How well do first-principles methods describe NdSF (P4/nmm)?

Lattice constant a. Calculations give 3.891 Å with GGA-PBEsol. Experiment gives 3.933 Å (X-ray diffraction) and 3.93 Å (PbFCl type, X-ray powder diffraction).

Lattice constant c. Calculations give 6.799 Å with GGA-PBEsol. In the lab it is 6.908 Å (X-ray diffraction), 6.85 Å (PbFCl type, X-ray powder diffraction), 6.916 Å (diffraction) and 6.91 Å (PbFCl type, X-ray powder diffraction).

Band gap. Calculations give 3.55 eV with revM06, 2.08 eV with HSE06, 2.99 eV with r²SCAN0, 0.30 eV with GGA-PBEsol, 1.95 eV with HSE06+SOC, 1.33 eV with r²SCAN+SOC, 2.07 eV with HSE12s, 0.76 eV with PBEsol+U+SOC, 1.31 eV with r²SCAN, 4.08 eV with M08-HX, 0.24 eV with PBEsol+SOC, 0.00 eV with LDA (VWN), 1.21 eV with TASK and 0.21 eV with HLE17. In the lab it is 2.6 eV (optical gap, tetragonal, PbFCl type, diffuse reflectance).

Density. Calculations give 5.92 g/cm³ with GGA-PBE, 6.302 g/cm³ with GGA-PBEsol and 6 g/cm³ with r²SCAN. In the lab it is 6.23 g/cm³ (tetragonal PbFCl type, X-ray density), 6.06 g/cm³ (tetragonal PbFCl type, X-ray density) and 6.1 g/cm³ (tetragonal PbFCl type, 298 K, directly measured, not X-ray).

Volume. Calculations give 18.2 Å³/atom with SevenNet-l3i5 (machine-learned potential), 18.21 Å³/atom with SevenNet-0 (machine-learned potential), 17.77 Å³/atom with r²SCAN, 17.72 Å³/atom with PET-OMat-S+D3(BJ) (machine-learned potential), 18.25 Å³/atom with GGA-PBE, 18.21 Å³/atom with CHGNet 0.3.0 (machine-learned potential) and 17.15 Å³/atom with GGA-PBEsol. Measurements give 17.76 Å³/atom (diffraction) and 17.88 Å³/atom (diffraction).